Computed values

HISS+SOC predicts that ScZrZn6 [P-6m2] has a calculated electronic band gap of 0.00 eV.

HSE06 gives Au2CdF8 [No. 12] (constrained to the MgAu2F8 lattice) a calculated electronic band gap of 3.73 eV.

PBE0 gives Al4CaO7 [No. 15] a calculated electronic band gap of 6.56 eV.

HISS+SOC gives Cu4TiSe4 [I-42m] (on the lattice of Cu4TiS4) a calculated electronic band gap of 2.27 eV. Experiment gives Cu4TiSe4 (cubic, sulvanite-related 2x2x2 superstructure, F-43c) a band gap of 1.15 eV (film, spectroscopic ellipsometry).

vdW-DF-cx predicts that Ca2GePd4Sb2Si [No. 38] (constrained to the Ca2Pd4SiGeAs2 lattice) has a calculated electronic band gap of 0.00 eV.

PBEsol predicts that Al2As2Ca [No. 166] (remark: doubtful: the gap is so narrow that the bands may be crossed or inverted) has a calculated electronic band gap of 0.11 eV.

r²SCAN predicts that HfSi2 [P6422] (on the lattice of TaSi2) has a calculated electronic band gap of 0.00 eV. Experimentally, unstrained HfSi2 (Cmcm) has a band gap of 0 eV (metallic, no gap).

optB86b-vdW gives S6Sn3Te2W [No. 156] (constrained to the WMo3S6Te2 lattice) a calculated electronic band gap of 0.00 eV.

DD-PBE0 predicts that CsMgAuTe2 [Cmme] has a calculated electronic band gap of 3.20 eV.

HSE06+D3(BJ) predicts that 1T-HfSe2 [No. 164] (under uniaxial strain of +1% in the [0001] direction, other dimensions fixed) has a calculated electronic band gap of 1.16 eV. When unstrained HfSe2 (P-3m1) is measured, the band gap is 1.1 eV.

HSE06 gives Br3CaK [No. 63] a calculated electronic band gap of 5.62 eV.

HSE06 gives FrInO2 [I-42d] (-2% uniaxial strain along [100]) a calculated electronic band gap of 3.16 eV.

PBEsol gives Cl3PSr3 [No. 221] a calculated electronic band gap of 1.48 eV.

r2SCANh gives LaO3Y [No. 74] a calculated electronic band gap of 5.17 eV.

HSE06 gives Fr2Mn2BrCl5 [Amm2] (+0.8% uniaxial strain along [100]) (remark: not the ground state) a calculated electronic band gap of 4.30 eV.

BEEF-vdW predicts that Al6N2P3As [P3m1] has a calculated electronic band gap of 0.00 eV.

HSE06 predicts that Al2GaZr [No. 123] (constrained to the ZrZn2Ga lattice) has a calculated electronic band gap of 0.00 eV.

HSE06 predicts that Cd4HgS5 [No. 82] has a calculated electronic band gap of 1.74 eV.

HSE06 predicts that Cs2GeF2Cl4 [I4/mmm] (at 3 GPa) has a calculated electronic band gap of 4.17 eV.

r²SCAN predicts that monoclinic InO4Ta has a calculated electronic band gap of 4.26 eV.

GW (G0W0@r2SCAN) gives Al7As3P3Sb [No. 160] a calculated electronic band gap of 1.02 eV.

r²SCAN predicts that AgInSe4Zn2 [No. 121] (ε_biax = -3% in the (001) plane) has a calculated electronic band gap of 0.89 eV.

HSE03 predicts that Cu2CdGeTe4 [I-42m] has a calculated electronic band gap of 0.51 eV.

r²SCAN predicts that Ba2Bi3 [No. 71] (ε_biax = +1% in the (001) plane) has a calculated electronic band gap of 0.00 eV. Experiment gives unstrained Ba2Bi3 (Immm) a band gap of 0 eV (a metal, no gap).